Computed values

Cu2 Mg1 Se4 Sn1 (space group I4̄, #82); HSE06; average volume per atom: 24 A^3/atom
Hg2Sn2As3Sb (space group C2); HSE06; average volume per atom: 30 A^3/atom
PbZnSSe (space group P63mc), at 1 GPa; SCAN+rVV10; average volume per atom: 25 A^3/atom
SrPdAg4 (space group P-6m2), -2% biaxial strain in the (10-10) plane; PET-OMAD-S (machine-learned potential); average volume per atom: 20 A^3/atom
Au1 Ca1 P1 (space group P6₃/mmc, #194); rMS-RPBEl; average volume per atom: 21 A^3/atom [experiment: volume = 20.47 Å³/atom (diffraction)]
Cd4MgZnSe5Te (space group Cm), -3% biaxial strain in the (001) plane; PET-OMat-S (machine-learned potential); average volume per atom: 29 A^3/atom
phi-AgIn₂, (110) in-plane biaxial strain of -1.5%; HSE06; average volume per atom: 23 A^3/atom [experiment: unstrained AgIn2 (I4/mcm): volume = 22.17 Å³/atom (diffraction)]
La2Rh3Ge (space group R-3m), -4.5% biaxial strain in the (0001) plane; PET-OMat-S (machine-learned potential); average volume per atom: 18 A^3/atom
Pb1 S4 Zn3 (space group P4̄3m, #215); HSE06; average volume per atom: 23 A^3/atom
La1 Pt2 Si2 (space group I4/mmm, #139); r2SCAN+rVV10; average volume per atom: 18 A^3/atom
Ca1 Ir4 Y1 (space group F4̄3m, #216), (001) in-plane biaxial strain of +1%; OFR2; average volume per atom: 18 A^3/atom
Cu2 Sr1 Zn2 Zr1 (space group P3̄m1, #164); r2SCAN; average volume per atom: 20 A^3/atom
Cr1 Fe3 Ir3 V1 (space group P6̄m2, #187); MACE-MPA-0 (machine-learned potential); average volume per atom: 13 A^3/atom
As1 Cu1 N2 (space group I4̄2d, #122); PBEsol; average volume per atom: 11 A^3/atom
Au1 Nb2 Pt1 (space group Cmmm, #65); MACE-MPA-0 (machine-learned potential); average volume per atom: 17 A^3/atom
CrB-type VB (space group Cmcm, #63), (100) in-plane biaxial strain of +2.4%; vdW-DF3-opt2; average volume per atom: 9 A^3/atom [experiment: unstrained VB (Cmcm): volume = 9.16 Å³/atom (295 K, diffraction)]
NaAlPH (space group P63mc); optPBE-vdW; average volume per atom: 18 A^3/atom
Co4 Ir1 (space group R3̄m, #166); PBEsol; average volume per atom: 11 A^3/atom
Ga2 N1 Sb1 (space group Pmc2₁, #26); SOGGA; average volume per atom: 18 A^3/atom
Au2 Hf1 Ti1 (space group P4mm, #99), at a pressure of 5 GPa; LDA; average volume per atom: 17 A^3/atom
Cd1 F6 Rb2 (space group Fm3̄m, #225); AM05; average volume per atom: 19 A^3/atom
Cu1 In2 Ir1 Mg4 (space group P6̄m2, #187); r2SCAN; average volume per atom: 19 A^3/atom
Ga2 Ge3 La4 Si3 (space group C2, #5); r2SCAN; average volume per atom: 23 A^3/atom
CaYPt2 (space group P4/mmm); PET-OMat-S (machine-learned potential); average volume per atom: 22 A^3/atom